Calculated properties

Calculations on TlCr(SO4)2 in P-3 with DFT-r2SCAN yield an E$_{form}$ of -1.66 eV/atom.
With DFT-r2SCAN, we obtain for γ-TiAl in No. 123 an E$_{form}$ of -0.44 eV/atom. In the lab, it shows a formation enthalpy of -0.377 eV per atom.
With LAK, we obtain for LiMgP in Pnma an E$_{form}$ of -0.86 eV/atom.
With DFT-PBE, we obtain for Na$_2$Nb$_3$Se$_6$ in No. 189 an E$_{form}$ of -1.01 eV/atom.
Calculations on MnHg$_7$O$_2$ in No. 12 with DFT-r2SCAN yield an E$_{form}$ of -0.56 eV/atom.
Calculations on Heusler LiPd$_2$Ge in No. 225 with DFT-r2SCAN yield an E$_{form}$ of -0.58 eV/atom.
With DFT-r2SCAN, we obtain for NaHf$_2$VF$_{11}$ in No. 12 an E$_{form}$ of -3.76 eV/atom.
With DFT-r2SCAN, we obtain for BeGeF4 in P21/m an E$_{form}$ of -2.81 eV/atom.
Calculations on KNaPdAs$_2$ in No. 63 with DFT-r2SCAN yield an E$_{form}$ of -0.61 eV/atom.
With r²SCAN+U, we obtain for MnV$_2$O$_5$ in No. 63 an E$_{form}$ of -2.37 eV/atom.
Calculations on GdIrSn in No. 189 with DFT-r2SCAN yield an E$_{form}$ of -0.87 eV/atom.
Calculations on KAgCrO4 in Imma with r²SCAN+U yield an E$_{form}$ of -1.53 eV/atom.